DFT results

rev-vdW-DF2 gives orthorhombic CsNO3 (No. 59) a volume of 17.3 Å³ per atom. Experimentally, CsNO3 (P31) has a volume of 18.00 Å³/atom (diffraction).

r2SCAN predicts that the (001) surface of tetragonal CoNb2 (No. 140) (non-spin-polarized) has a work function of 4.20 eV.

r2SCAN+DMFT at 600 K with a fixed double counting gives orthorhombic Ru2DyB (No. 62) a resistivity's change with a tenth of the assumed scattering rate of 86 %.

Boltzmann equation in r2SCAN gives tetragonal Ga2GeTe (No. 122) a share of the lattice thermal conductivity that is tunnelling between modes at 300 K by the Boltzmann equation in r2SCAN of 1.53 %, a ratio of the best direction's lattice thermal conductivity to the worst's at 300 K by the Boltzmann equation in r2SCAN of 1.10, a lattice thermal conductivity in its worst direction at 300 K by the Boltzmann equation in r2SCAN of 9.20 W/(m K), a mean width of the phonons, as a share of their frequency, at 300 K by the Boltzmann equation in r2SCAN of 0.93 % and a mean lattice thermal conductivity in r2SCAN at 300 K of 9.81 W/(m K).

r2SCAN predicts that rhombohedral Co3Mg2Si (No. 166) has a computed band gap of 0.00 eV.

G0W0@r2SCAN (with r2SCAN's spin-orbit coupling added) predicts that orthorhombic AgNa2P (No. 63) has a computed least direct gap by G0W0 with spin-orbit coupling of 1.48 eV and a computed excess of the least direct gap over the band gap by G0W0 with spin-orbit coupling of 0.11 eV.

HSE06 predicts that roquesite (InCuS2) has a computed band gap of 1.22 eV. In experiments on it, the band gap is 1.55 eV (chalcopyrite).

the Boltzmann equation for a metal (r2SCAN, scaled by Ziman's formula, with PBEsol's spin-orbit correction) predicts that orthorhombic InPtSr (No. 62) has a phonon-limited resistivity at 77 K by Ziman's formula in r2SCAN, with any correction for spin-orbit coupling of 6.49 μΩ cm.

r2SCAN predicts that rhombohedral NiCo (No. 166) has an energy of formation of 0.02 eV per atom.

r2SCAN+rVV10 gives rhombohedral EuPb2I6 (No. 166) (remark: the magnetic order is undecided) a net moment of 0.78 μB per atom.

r2SCAN gives orthorhombic Ti2HfSb (No. 63) a net moment of 0.00 μB per atom.

HSE06 gives LaEuAlO4 (I4mm) a computed band gap of 1.08 eV.

r2SCAN+rVV10 gives orthorhombic RbGe3As3 (No. 62) a shear modulus of 19 GPa and a Young's modulus of 45 GPa.

r2SCAN+rVV10 predicts that monoclinic SnTb5Te5 (No. 8) has an energy of formation of -1.52 eV per atom.

r2SCAN predicts that the (211) surface of Ti2GeH (I4/mcm) has a work function of 4.11 eV.

HSE06 predicts that orthorhombic Ce2K2S5 (No. 64) has a computed band gap of 1.46 eV.

r2SCAN predicts that orthorhombic BiLi3O4 (No. 31) has a bulk modulus of 62 GPa.

HSE06 gives tetragonal SnMnAg2S4 (No. 82) a computed band gap of 1.80 eV. Experiment gives SnMnAg2S4 (monoclinic) a band gap of 2.0 eV.

Kwant, on bands from HSE06 with spin-orbit coupling gives monoclinic BiSb3S6 (No. 11) (plane: (-1 0 2), donors: 5, acceptors: 5, bias: 0.3) (remark: or less, for an indirect gap, without phonons) a peak forward tunnelling current of -6 log₁₀ of A/cm².

r2SCAN gives HfSb (Cmcm) a width of the hyperbolic range of photon energy of 0.00 eV, a chroma C* of 2, a lightness L* of 75, a redness a* of 1, a yellowness b* of 2 and a least plasma energy over polarisations of 2.22 eV.

PBEsol gives the (001) surface of tetragonal V3Ti (No. 129) a work function of 3.59 eV.

r2SCAN+U predicts that tetragonal Fe3YBa2O8 (No. 123) has an energy of formation of -2.56 eV per atom.

r2SCAN gives trigonal Co3Mn2Si (No. 164) a volume of 11.1 Å³ per atom.

derived from AMSET without the carriers' screening of phonons (r2SCAN's bands fitted to HSE06's, with spin-orbit coupling), and from the phonons' Boltzmann equation (r2SCAN) gives stannite ZnCu2SiS4 a peak figure of merit with holes at 600 K for the lattice scaled from 300 K of 0.222.